DFT results

When HfWO5 in I4mm is calculated with WC, the theoretical band gap is 1.39 eV. When LaAlO3 in I4/mcm is calculated with PBE, the V/N is 11.1 Å^3/atom. Measurements on LaAlO3 (Pm-3m) find a volume of 11.08 Å³/atom (diffraction). When β′-NbRu (uniaxial strain ∥ [110]: +1%, transverse dimensions constant) is calculated with WC, the density of states within about 0.2 eV of the Fermi energy is 1.171 states/eV per atom and the Fermi-surface average of v_F is 4.602 10⁵ m/s. We ran GFN1-xTB (tight binding) on ordered W0.75Mo0.25S0.75Se1.25 in P3m1 (uniaxial strain ∥ [11-20]: -2%) and found that its E(ε) − E(0) is 4.184 meV per atom and its axial stress under uniaxial loading (tensile positive) is -3.764 GPa. We ran rVV10 on ordered Sn0.5Ge0.5Te in Pmn21 ((010) biaxial strain, ε = +1.6%) and found that its V/N is 32.8 Å^3/atom. When CuCdInO3 in P3m1 (P = 10 GPa) is calculated with PBEsol, the V/N is 11.3 Å^3/atom. We ran PBEsol on YSc4AlN6 in P4mm ((001) biaxial strain, ε = +1%) and found that its out-of-plane strain normal to (001) is -0.706 %. When YTaO4 in P-4m2 is calculated with MACE-MPA-0 (machine-learned potential) (remark: without LO-TO splitting), the top zone-centre optical mode is 655 1/cm. In experiments on YTaO4 (M fergusonite (monoclinic)), the highest zone-centre phonon is 825 cm⁻¹ (Raman-active modes only, Raman spectroscopy). We ran vdW-DF-cx on ordered Cd0.75Zn0.25Te0.5Se0.5 in Amm2 (uniaxial strain ∥ [001]: -3.6%, transverse dimensions constant) and found that its theoretical band gap is 0.68 eV. When Sr2VPtO6 in P4/mmm is calculated with PET-OMat-S (machine-learned potential), the min. optical phonon freq. at Γ (imag. as negative) is -251.9 1/cm. When K2AuBi in F-43m is calculated with r2SCAN, the formation enthalpy is -0.29 eV/atom. When GaAlO3 in R3c (+1% biaxial strain in the (0001) plane) is calculated with r2SCAN, the electron band mass is 0.35 mₑ.